| formula | symmetry | system | functional | remark | ω_max(Γ) [1/cm] | measured |
|---|---|---|---|---|---|---|
| Sr₂PdAgP₂ | #187 | - | PET-OMat-S (machine-learned potential) | without LO-TO splitting | 254 | - |
| GaAlBSb₃ | #44 | - | PBEsol+D3(BJ)-ATM | without LO-TO splitting | 502 | - |
| ScGaSb₂S₆ | #6 | - | DFT-r2SCAN | doubtful: it relaxed to a cell whose proportions differ from the given one's by over 8%; without LO-TO splitting | 388 | - |
| ZrAgGa₂ | #123 | at p = 3 GPa | DFT-r2SCAN | without LO-TO splitting | 232 | - |
| Nb₇Au | #123 | at p = 16 GPa | MACE-MPA-0 (machine-learned potential) | without LO-TO splitting | 257 | - |
| γ′-Ni₄N | - | +1.2% isotropic strain within the (001) plane | DFT-r2SCAN | without LO-TO splitting | 639 | - |
| ZrNbZn | #107 | - | DFT-HSE06 | without LO-TO splitting | 206 | - |
| low quartz (SiO₂) | - | uniaxial strain ε = +0.5% along [0001] | DFT-r2SCAN | without LO-TO splitting | 1164 | unstrained SiO2 (P3221): highest zone-centre phonon = 1157 cm⁻¹ (1.5 K, infrared reflectivity fit) |
| Hg₂InAlI₄ | #1 | +1.5% isotropic strain within the (001) plane | DFT-HSE06 | without LO-TO splitting | 337 | - |
| AlTaO₄ | #13 | - | DFT-r2SCAN | without LO-TO splitting | 863 | - |
| ZnO | #216 | uniaxial strain ε = -1.6% along [110] | DFT-r2SCAN | without LO-TO splitting | 402 | unstrained ZnO (P63mc): highest zone-centre phonon = 551.7 cm⁻¹ (single crystal, 10 K, inelastic neutron scattering) |
| CaMn₂As₂ | #164 | +2% isotropic strain within the (0001) plane | DFT-r2SCAN | not the ground state; without LO-TO splitting | 209 | - |